At the AM05 level, D019 Fe3Ge shows an electronic DOS in a window of about ±0.4 eV centered on the Fermi energy of 0.883 states/eV per atom, a degree of spin polarisation around EF of -27.15 % and a maximum site-projected spin moment of 2.078 Bohr magnetons. Experimentally, it has an ordered moment of 2 μB (hexagonal kagome, Mn3Sn type, for Fe). According to optB86b-vdW, Pt substituting for Ge in L12 Ni3Ge (Pm-3m) (1 in 8) has an electronic DOS in a window of about ±0.4 eV centered on the Fermi energy of 0.986 states/eV per atom. At the HSEsol level, Pt3S2Se2Te2 (Cm, monoclinic) shows an electronic DOS in a window of about ±0.4 eV centered on the Fermi energy of 0.178 states/eV per atom. At the HSE06 level, ordered ScTa0.5Nb0.5O4 (Immm, orthorhombic) (remark: doubtful: it includes the strain energy of another functional's geometry) shows an alloy formation enthalpy from the Cmmm parent compounds ScTaO4 and ScNbO4 of 0.158 meV per atom. According to r2SCAN, a neutral vacancy on the rubidium sublattice (V_Rb) in PbRb2Te2 (Ibam, orthorhombic) (simulation box of 30 atoms) has a mean outward displacement of first-shell atoms from the defect site of 0.111 Å and a maximum host-atom displacement of 0.382 Å. According to r2SCAN+D3(BJ), aluminum incorporated on the tin sublattice (Al_Sn) in S4Se2Sn2Ta (P-3m1, trigonal) (site fraction 1/8) has an electronic DOS in a window of about ±0.4 eV centered on the Fermi energy of 0.313 states/eV per atom. At the HSE06 level, the (110) surface of CoPd3 (P4/mmm) (7.6 Å film) (remark: doubtful: it includes the strain energy of another functional's geometry) shows a surface energy γ of 1.55 J/m². According to r2SCAN+SOC, the (0001) face of Ir2RuSi2 (P-3m1, trigonal) (thickness t = 10.2 Å) has an electronic DOS in a window of about ±0.2 eV centered on the Fermi energy of 0.562 states/eV per atom. According to optB86b-vdW, the (100) face of AlTaY (P4/nmm, tetragonal) (thickness t = 8.1 Å) (remark: doubtful: it includes the strain energy of another functional's geometry) has a surface energy γ of 1.77 J/m². At the r2SCAN level, bromine incorporated on the oxygen sublattice (Br_O) (3-fold site) in beta-diboron trioxide (site fraction 1/18) shows a calculated largest eigenvalue gap in the neighborhood of the Fermi level of 4.342 eV and a calculated highest occupied to lowest unoccupied eigenvalue gap of 1.857 eV. When undoped B2O3 (amorphous) is measured, the optical gap is 7.2 eV. At the r2SCAN level, Ni2Pt (I41/amd, tetragonal) shows a magnetic moment of 0.71 μ_B/atom. According to r2SCAN, P substituting for Te (site 2 of 3) in Sc3SiTe2 (C2/m) (1 in 12) has an electronic DOS in a window of about ±0.4 eV centered on the Fermi energy of 0.363 states/eV per atom.